When RbNaPb<sub>2</sub>SbAs [Cm] is calculated with PET-MAD-S 1.6 (machine-learned potential), the shear modulus (Hill average) is 13.24 GPa, the Young's modulus (Hill average) is 33.13 GPa, the highest zone-centre vibration of the computed cell is 168.8 cm⁻¹, the energy of mixing from RbNaPb2As2 and RbNaPb2Sb2 in the P3m1 structure is 7.716 meV/atom, the Poisson's ratio (Hill average) is 0.251 and the longitudinal speed of sound in a polycrystal is 2.616 km/s.
We ran DFT-PBEsol on a (11-20) slab of Al<sub>4</sub>N<sub>2</sub>PAs [P3m1] (5.3 Å film) and found that its surface energy is 0.7 J/m2.
When a neutral Ni vacancy in ZrNiInSe3 [Cmcm] (36-atom cell, from the pure elements) is calculated with r2SCAN+rVV10, the defect formation energy is 0.5 eV.
We ran DFT-r2SCAN on a neutral C vacancy (4-fold site) in ZrSiC<sub>2</sub> [P3m1] (36-atom cell) and found that its mean outward shift of the defect site's first shell of neighbours is -0.161 Å and its largest shift of a host atom is 0.254 Å.
We ran DFT-r2SCAN on a (001) slab of SiSn [Pnnm] (10.6 Å film, hydrogen-capped) and found that its ionization energy is 4.8 eV.
We ran DFT-PBEsol on a (100) slab of Ca<sub>2</sub>Pd<sub>6</sub>Sb [C2/m] (4.7 Å film) (remark: doubtful) and found that its density of states within about 0.2 eV of the Fermi level is 0.459 states/eV per atom.
When Br substituting for O (site 3 of 3) in Ba2LaRuO6 [P-1] (1 in 18) is calculated with DFT-r2SCAN (remark: not the ground state), the net spin moment of the cell is 8 μB and the largest spin moment on one atom is 1.765 μB.
When a Si-on-S substitution in zincblende ZnS (1 in 16) is calculated with SCAN, the net spin moment of the cell is 2 μB and the largest spin moment on one atom is 0.365 μB.
When Pt5S5Se4Te [P3m1] is calculated with DFT (LDA), the density of states within about 0.4 eV of the Fermi level is 0.266 states/eV per atom.
When a neutral Sn-on-Te antisite (next to 2 Mg, 3 Pb and 1 Sn) in MgPb3Sn2Te6 [P-1] (36-atom cell, from the pure elements) is calculated with DFT-PBEsol, the defect formation energy is 2.0 eV.
When a neutral O vacancy in YTaN2O [Pmc21] (40-atom cell) is calculated with DFT-HSE06, the calculated widest gap near the Fermi level is 1.702 eV and the calculated gap between filled and empty levels is 1.442 eV. Experimentally, undoped YTaN2O (alloy, Pnma) has a band gap of 2.1 eV (diffuse reflectance).
When a F-on-C substitution in rocksalt HfC (1 in 16) is calculated with DFT-r2SCAN, the density of states within about 0.4 eV of the Fermi level is 0.180 states/eV per atom.